DFT results

| crystal | space group | case | method | remark | result | experiment |
|---|---|---|---|---|---|---|
| CdAu2Sn | F-43m | on the lattice of CdZn2Sn | GGA-PBEsol | doubtful | N(E) within ~0.2 eV of E_F 0.363 states/eV per atom | - |
| AsGaNSb | #160 | - | PBE+D3(BJ) | - | N(E) within ~0.2 eV of E_F 0.413 states/eV per atom; mean Fermi velocity ⟨v_F⟩ 5.826 10⁵ m/s | - |
| tetragonal WSi2 | I4/mmm | -0.75% uniaxial strain along [100] | rSCAN | - | N(E) within ~0.2 eV of E_F 0.068 states/eV per atom; E(ε) − E(0) 0.943 meV atom⁻¹; uniaxial stress (tension positive) -3.114 GPa | - |
| CuNi | #166 | keeping the PdNi lattice | GGA-PBEsol | doubtful | N(E) within ~0.2 eV of E_F 1.049 states/eV per atom; spin polarisation near the Fermi level -32.36 % | - |
| FeO6Pb2Ta | #123 | - | r²SCAN | not the ground state | N(E) within ~0.2 eV of E_F 0.083 states/eV per atom; spin polarisation near the Fermi level -51.27 %; max. atomic spin moment m_s 3.881 μ_B | FeO6Pb2Ta (alloy, R3m): ordered moment 3.08 μB (for Fe, 10 K, neutron powder diffraction) |
| AsBCa | #12 | (001)-plane biaxial strain: -2.4% | AM05 | - | N(E) within ~0.2 eV of E_F 0.686 states/eV per atom | - |
| ordered Sn0.5Ge0.5Se2 | #65 | - | GGA-PBEsol | - | N(E) within ~0.2 eV of E_F 0.392 states/eV per atom | - |
| LuTaYZr | #25 | P = 2 GPa | GGA-PBE | - | N(E) within ~0.2 eV of E_F 1.012 states/eV per atom; mean Fermi velocity ⟨v_F⟩ 2.481 10⁵ m/s | - |
| CaIn2Si2 | #99 | ε_[001] = +0.5%, uniaxial | PBE+D3(BJ) | - | N(E) within ~0.2 eV of E_F 0.168 states/eV per atom; E(ε) − E(0) 0.119 meV atom⁻¹; uniaxial stress (tension positive) 0.267 GPa | - |
| NbReS2Se2 | #160 | +3% (0001) biaxial strain, out-of-plane dimension fixed | LDA (VWN) | doubtful: the average over energy may be far from the value at the Fermi level itself, and can even change the other way | N(E) within ~0.2 eV of E_F 0.663 states/eV per atom | - |
| Ge4NiPd | #166 | - | WC | - | N(E) within ~0.2 eV of E_F 0.391 states/eV per atom | - |
| BiCaMn2Sb | #156 | - | GGA-PBEsol | doubtful | N(E) within ~0.2 eV of E_F 0.325 states/eV per atom | - |
| CoRu2W | #123 | - | WC | - | N(E) within ~0.2 eV of E_F 0.825 states/eV per atom; mean Fermi velocity ⟨v_F⟩ 4.110 10⁵ m/s | - |
| A15 IrTi3 | #223 | (111)-plane biaxial strain: -3% | GGA-PBE | - | N(E) within ~0.2 eV of E_F 1.237 states/eV per atom; E(ε) − E(0) 11.57 meV atom⁻¹; mean biaxial stress (tension positive) -5.893 GPa | - |
| ordered Ta0.4Nb0.6C | #71 | ε_[100] = +1.5%, uniaxial | r²SCAN | - | N(E) within ~0.2 eV of E_F 0.340 states/eV per atom; E(ε) − E(0) 4.011 meV atom⁻¹; uniaxial stress (tension positive) 7.666 GPa | - |
| CuGa6Ru | #187 | - | LDA | doubtful | N(E) within ~0.2 eV of E_F 0.407 states/eV per atom | - |